Relaxed structures from a DFT study of vanadium (V, which isn't a vacancy) on B's site in BP (F-43m)

They can include metastable forms and reference structures, such as a clean host or a free molecule. Learned potentials proposed many of the starting structures, and made any amorphous part.

A periodic cell (B26P27V, charge +2), relaxed in DD-RSH-CAM with forces of up to 0.21 eV/Å left:
54
Lattice="-6.8043 0 6.8043 0 6.8043 6.8043 -6.8043 6.8043 0" pbc="T T T"
B -4.57 4.571 0.006
V -0.426 0.439 0.498
B -4.517 2.258 2.26
B -6.755 4.462 2.31
B -2.255 4.516 2.26
B -4.46 6.75 2.313
P -3.389 3.389 3.38
P -5.66 5.66 3.4
P -7.907 7.911 3.4
B -6.763 2.291 4.481
B -2.255 2.257 4.51
B -9.07 4.535 4.537
B -4.523 4.52 4.522
B -6.784 6.786 4.539
B -2.291 6.756 4.482
B -4.534 9.073 4.539
B -4.568 0.015 4.563
B -0.01 4.57 4.564
P -3.409 5.662 5.649
P -10.175 7.919 5.639
P -7.916 10.177 5.639
P -5.665 3.406 5.65
P -7.93 5.661 5.656
P -5.659 7.93 5.656
B -4.469 2.304 6.738
B -2.302 4.47 6.736
B -6.788 4.533 6.79
B -9.056 6.795 6.797
B -4.53 6.79 6.791
B -6.793 9.056 6.797
P -7.919 3.404 7.905
P -10.18 5.65 7.914
P -5.662 5.664 7.92
P -7.924 7.925 7.919
P -3.403 7.924 7.905
P -5.652 10.182 7.914
P -10.2 10.203 7.952
P -12.183 8.073 8.076
P -8.069 12.186 8.068
B -4.539 4.542 9.075
B -6.794 6.795 9.058
B -13.593 9.075 9.073
B -9.052 9.054 9.065
B -9.068 13.6 9.067
P -7.922 5.655 10.175
P -10.191 7.944 10.209
P -5.656 7.926 10.176
P -12.464 10.231 10.224
P -7.94 10.193 10.206
P -10.227 12.468 10.222
P -8.041 8.038 12.236
P -10.23 10.233 12.464
P -12.575 12.58 12.554
B -9.081 9.082 13.584

A periodic cell (B26P27V, charge +1, net moment 1 μB), relaxed in DD-RSH-CAM with forces of up to 0.26 eV/Å left:
54
Lattice="-6.8043 0 6.8043 0 6.8043 6.8043 -6.8043 6.8043 0" pbc="T T T"
V -6.616 6.579 0.276
B -2.348 0.062 2.311
B -4.559 2.31 2.251
B -0.042 2.338 2.303
B -6.826 4.544 2.299
P -3.425 3.432 3.383
P -5.695 5.713 3.404
P -7.956 7.963 3.399
B -4.522 0.057 4.474
B -6.811 2.277 4.541
B -2.29 2.297 4.527
B -9.087 4.559 4.542
B -4.558 4.563 4.526
B -6.828 6.836 4.542
P -3.432 5.703 5.649
P -5.696 3.434 5.65
P -7.957 5.695 5.662
P -10.217 7.96 5.651
P -5.686 7.965 5.661
P -7.951 10.221 5.652
B -9.075 2.277 6.8
B -4.52 2.33 6.762
B -2.335 4.516 6.754
B -11.351 4.561 6.789
B -6.822 4.562 6.8
B -9.089 6.835 6.797
B -4.558 6.829 6.802
B -6.826 9.095 6.796
P -7.958 3.429 7.918
P -10.223 5.71 7.921
P -5.691 5.696 7.922
P -7.956 7.964 7.925
P -3.432 7.974 7.918
P -10.223 10.22 7.939
P -5.706 10.239 7.913
P -12.317 8.178 8.101
P -8.223 12.322 8.107
B -9.099 4.559 9.056
B -4.562 4.564 9.066
B -11.313 6.838 9.12
B -6.823 6.829 9.06
B -9.077 9.088 9.082
P -7.965 5.693 10.173
P -10.186 7.956 10.236
P -5.691 7.977 10.172
P -12.491 10.226 10.198
P -7.948 10.209 10.225
P -10.23 12.497 10.203
B -6.846 4.521 11.276
B -9.068 6.813 11.349
B -11.352 9.094 11.346
P -12.375 12.382 12.218
P -7.926 7.926 12.455
P -10.209 10.219 12.47

A periodic cell (B26P27V, net moment 2 μB), relaxed in DD-RSH-CAM:
54
Lattice="-6.8043 0 6.8043 0 6.8043 6.8043 -6.8043 6.8043 0" pbc="T T T"
V -6.804 6.805 0.136
B -2.306 0.014 2.305
B -0.008 2.309 2.305
B -6.795 4.498 2.305
B -4.497 6.793 2.306
P -3.401 3.403 3.391
P -5.674 5.674 3.397
P -7.934 7.937 3.397
B -4.518 0.003 4.515
B -9.071 4.537 4.539
B -4.538 4.538 4.536
B -6.804 6.805 4.539
B -9.069 9.073 4.536
B -4.536 9.073 4.539
P -5.676 3.405 5.659
P -7.938 5.671 5.663
P -3.405 5.676 5.659
P -10.203 7.935 5.659
P -5.669 7.94 5.663
P -7.931 10.206 5.659
B -4.505 2.301 6.783
B -6.803 4.539 6.805
B -2.298 4.506 6.783
B -9.071 6.806 6.805
B -4.536 6.805 6.805
B -6.805 9.072 6.805
P -7.938 3.404 7.923
P -10.205 5.669 7.924
P -5.67 5.672 7.931
P -7.937 7.938 7.931
P -3.403 7.942 7.924
P -10.206 10.207 7.92
P -5.669 10.207 7.923
P -12.295 8.116 8.102
P -8.117 12.299 8.102
B -9.07 4.538 9.068
B -4.539 4.54 9.075
B -6.804 6.805 9.072
B -9.069 9.07 9.075
B -4.538 9.072 9.068
P -7.937 5.671 10.196
P -10.196 7.925 10.21
P -5.67 7.94 10.196
P -12.488 10.218 10.209
P -7.924 10.197 10.21
P -10.216 12.49 10.21
B -6.801 4.52 11.32
B -9.09 6.803 11.319
B -6.806 9.091 11.32
P -8.047 8.046 12.346
P -12.365 12.37 12.346
P -10.206 10.208 12.476
B -9.096 9.099 13.594
B -11.316 11.317 13.594

A periodic cell (B26P27V, charge -2, net moment 2 μB), relaxed in DD-RSH-CAM with forces of up to 0.17 eV/Å left:
54
Lattice="-6.8043 0 6.8043 0 6.8043 6.8043 -6.8043 6.8043 0" pbc="T T T"
B -2.288 4.516 2.287
B -4.546 6.812 2.291
B -6.804 9.061 2.295
P -3.429 3.373 3.412
P -5.688 5.66 3.392
P -7.952 7.92 3.394
B -4.558 4.526 4.548
B -9.08 9.049 4.55
B -9.083 4.528 4.559
B -6.815 6.795 4.551
B -2.299 6.794 4.557
B -4.547 9.064 4.555
B -6.818 11.311 4.554
V -5.743 1.064 5.738
P -5.678 3.447 5.713
P -3.412 5.645 5.679
P -7.952 5.66 5.685
P -10.157 7.931 5.714
P -5.683 7.928 5.68
P -7.966 10.2 5.68
B -6.829 4.528 6.841
B -9.078 6.784 6.844
B -4.55 6.788 6.822
B -6.822 9.062 6.822
B -2.293 9.053 6.809
B -4.55 11.319 6.805
B -9.06 11.355 6.845
B -11.27 9.142 6.908
P -7.956 3.368 7.948
P -10.237 5.656 7.948
P -3.404 7.921 7.949
P -5.686 10.209 7.946
P -7.891 12.53 7.878
P -5.69 5.655 7.953
P -7.957 7.925 7.953
P -12.445 7.977 7.988
P -10.169 10.247 7.956
B -6.843 6.773 9.08
B -9.077 9.071 9.103
B -4.558 9.051 9.071
B -11.348 11.339 9.104
B -6.838 11.355 9.062
B -9.064 13.575 9.069
P -5.709 7.905 10.132
P -7.965 5.647 10.231
P -10.214 7.919 10.221
P -12.497 10.198 10.221
P -7.931 10.223 10.197
P -10.195 12.483 10.201
B -6.917 9.061 11.294
B -11.35 13.513 11.299
P -8.022 7.913 12.488
P -10.214 10.195 12.495
P -12.499 12.388 12.48

A periodic cell (B26P27V, charge -4), relaxed in DD-RSH-CAM:
54
Lattice="-6.8043 0 6.8043 0 6.8043 6.8043 -6.8043 6.8043 0" pbc="T T T"
B -2.286 4.521 2.287
B -4.556 6.807 2.292
B -6.803 9.054 2.291
P -3.426 3.381 3.412
P -5.68 5.653 3.399
P -7.958 7.93 3.399
B -4.548 4.531 4.554
B -6.818 6.793 4.553
B -2.285 6.8 4.564
B -9.083 9.062 4.554
B -4.55 9.062 4.555
B -6.811 11.321 4.561
V -5.696 1.107 5.69
P -5.676 3.448 5.67
P -3.406 5.648 5.674
P -7.955 5.656 5.691
P -10.168 7.938 5.67
P -5.684 7.927 5.686
P -7.964 10.204 5.672
B -6.814 4.525 6.83
B -9.087 6.799 6.826
B -4.546 6.787 6.826
B -6.824 9.065 6.825
B -2.282 9.051 6.806
B -9.068 11.344 6.841
B -4.558 11.327 6.805
B -11.31 9.112 6.915
P -7.948 3.374 7.947
P -10.237 5.664 7.945
P -10.191 10.22 7.941
P -7.902 12.517 7.89
P -5.689 5.653 7.956
P -7.957 7.921 7.955
P -3.403 7.93 7.952
P -12.463 7.955 7.99
P -5.681 10.209 7.951
B -6.828 6.782 9.09
B -9.082 9.064 9.099
B -4.556 9.055 9.084
B -11.346 11.333 9.098
B -6.838 11.344 9.078
B -9.071 13.579 9.081
P -7.957 5.653 10.224
P -10.215 7.912 10.218
P -5.698 7.91 10.156
P -12.502 10.2 10.216
P -7.928 10.194 10.213
P -10.215 12.489 10.213
B -6.909 9.063 11.327
B -11.363 13.497 11.317
B -9.083 11.33 11.358
P -7.998 7.908 12.487
P -10.215 10.198 12.496
P -12.506 12.411 12.477

A periodic cell (B26P27V, charge -3, net moment 1 μB), relaxed in DD-RSH-CAM:
54
Lattice="-6.8043 0 6.8043 0 6.8043 6.8043 -6.8043 6.8043 0" pbc="T T T"
B -2.283 4.522 2.284
B -4.542 6.818 2.284
B -6.798 9.066 2.287
P -3.421 3.383 3.408
P -5.675 5.663 3.393
P -7.949 7.935 3.396
B -6.811 6.799 4.548
B -9.078 4.533 4.55
B -4.541 4.533 4.551
B -2.293 6.794 4.559
B -9.076 9.065 4.553
B -4.544 9.068 4.552
B -6.816 11.321 4.558
V -5.724 1.089 5.699
P -5.653 3.457 5.7
P -3.405 5.648 5.676
P -7.949 5.663 5.682
P -10.155 7.947 5.697
P -5.679 7.932 5.68
P -7.96 10.208 5.675
B -6.821 4.533 6.825
B -9.075 6.796 6.828
B -4.545 6.792 6.822
B -6.817 9.069 6.822
B -2.286 9.057 6.801
B -4.547 11.327 6.797
B -9.064 11.35 6.846
B -11.27 9.146 6.895
P -7.948 3.377 7.938
P -10.229 5.665 7.938
P -3.399 7.93 7.949
P -5.678 10.215 7.946
P -7.898 12.525 7.894
P -5.689 5.657 7.95
P -7.953 7.927 7.95
P -12.457 7.967 7.972
P -10.174 10.237 7.961
B -6.837 6.777 9.082
B -9.071 9.071 9.105
B -4.548 9.062 9.079
B -11.348 11.343 9.103
B -6.83 11.355 9.072
B -9.064 13.585 9.078
P -5.703 7.91 10.123
P -7.959 5.653 10.223
P -10.208 7.918 10.219
P -12.498 10.206 10.219
P -7.919 10.212 10.204
P -10.205 12.495 10.204
B -6.919 9.049 11.308
B -11.353 13.517 11.312
P -8.017 7.913 12.471
P -10.21 10.201 12.491
P -12.499 12.401 12.468

A periodic cell (B26P27V, charge -1, net moment 3 μB), relaxed in DD-RSH-CAM:
54
Lattice="-6.8043 0 6.8043 0 6.8043 6.8043 -6.8043 6.8043 0" pbc="T T T"
B -2.286 4.52 2.288
B -4.533 6.795 2.312
B -6.815 9.077 2.311
P -3.427 3.38 3.413
P -5.693 5.658 3.399
P -7.953 7.918 3.399
B -4.555 4.529 4.547
B -2.308 6.788 4.548
B -9.082 9.056 4.547
B -6.821 11.302 4.547
B -6.816 6.795 4.553
B -4.548 9.063 4.557
P -5.704 3.452 5.69
P -3.416 5.65 5.68
P -7.952 5.659 5.679
P -10.16 7.908 5.69
P -5.684 7.928 5.68
P -7.961 10.196 5.68
V -5.793 1.012 5.813
B -6.836 4.535 6.843
B -9.076 6.775 6.843
B -4.551 6.792 6.82
B -6.82 9.061 6.82
B -2.303 9.071 6.817
B -4.538 11.306 6.816
B -9.062 11.353 6.835
B -11.281 9.135 6.909
P -3.409 7.92 7.948
P -10.166 10.248 7.948
P -5.691 10.203 7.946
P -7.892 12.525 7.871
P -7.957 3.376 7.953
P -10.233 5.654 7.953
P -5.685 5.659 7.951
P -7.952 7.927 7.951
P -12.415 7.999 8.061
B -6.836 6.776 9.087
B -9.083 9.066 9.091
B -4.554 9.058 9.079
B -11.349 11.332 9.09
B -6.838 11.359 9.057
B -9.057 13.578 9.059
P -7.96 5.65 10.23
P -10.215 7.922 10.222
P -5.698 7.913 10.165
P -12.493 10.199 10.221
P -7.95 10.236 10.172
P -10.177 12.465 10.172
B -6.926 9.116 11.301
B -11.299 13.489 11.299
B -9.083 11.331 11.356
P -12.456 12.355 12.447
P -8.057 7.953 12.453
P -10.217 10.196 12.491
